DFT results

LaBiAl2O6 [P4/mmm], on the lattice of LaYAl2O6 | LAK | calculated min. direct gap: 3.902 eV
α-elemental boron [R3̄m], +1.2% shear, axes [11̄00] and [0001] | PBE0@PBE | calculated min. direct gap: 2.933 eV; vs experiment: B (amorphous): smallest direct gap 1.38 eV (film, from spectral dependence of imaginary permittivity, optical constants)
rhombohedral ordered In₀.₅Ga₀.₅N [R3̄m], P = 16 GPa | HSE06@PBE | calculated min. direct gap: 2.157 eV; vs experiment: In0.5Ga0.5N (alloy, wurtzite, P63mc): band gap 1.75 eV (film, 295 K, optical absorption)
GeSi2 [Imm2], at 2 GPa | GW (G0W0 from PBE) | calculated min. direct gap: 1.532 eV
tetragonal ordered In₀.₂₅Ga₀.₇₅N [P4̄m2], biaxial ε∥ = +2.4%, (001) plane | GW (G0W0 from PBE) | calculated min. direct gap: 1.557 eV; vs experiment: In0.25Ga0.75N (alloy, P63mc): band gap 2.55 eV (film, 105 nm, 295 K, optical transmission)
wurtzite gallium(III) arsenide [P6₃mc] | GW (G0W0 from PBE) | calculated min. direct gap: 1.279 eV; vs experiment: GaAs (F-43m): band gap 1.42 eV (298 K, direct)
tetragonal LaOBiS₂, uniaxial [110] strain of +0.75% | HSE06@PBE | calculated min. direct gap: 1.276 eV; vs experiment: unstrained LaOBiS2 (tetragonal layered, CeOBiS2 type, P4/nmm): band gap 1.0 eV (powder, diffuse reflectance)
tetragonal Cu₂CdSiSe₄ [I4̄] | PW91 | calculated min. direct gap: 0.473 eV
GaSbSe2Te, sheet | HSE06 | calculated min. direct gap: 1.474 eV
monoclinic TiSi₂O₆ [C2], biaxial ε∥ = -0.75%, (001) plane | PBE | calculated min. direct gap: 4.261 eV
orthorhombic Y₃In₅N₈ [Cmm2], biaxial ε∥ = +2.4%, (001) plane | LDA | calculated min. direct gap: 0.896 eV
ScTaO4 [Pc] | PBEsol | calculated min. direct gap: 3.049 eV
tetragonal HfMoO₅ [I4mm], in the WMoO₅ lattice | r²SCAN | calculated min. direct gap: 1.480 eV
Ge2HfN4 [Pm] | PBEsol | calculated min. direct gap: 1.565 eV
ScInGaN3 [Imm2], -1.2% biaxial strain in the (001) plane | B3LYP | calculated min. direct gap: 2.983 eV
monoclinic Ta₃NbN₄O₄ [Cm] | HSE06@PBE | calculated min. direct gap: 3.627 eV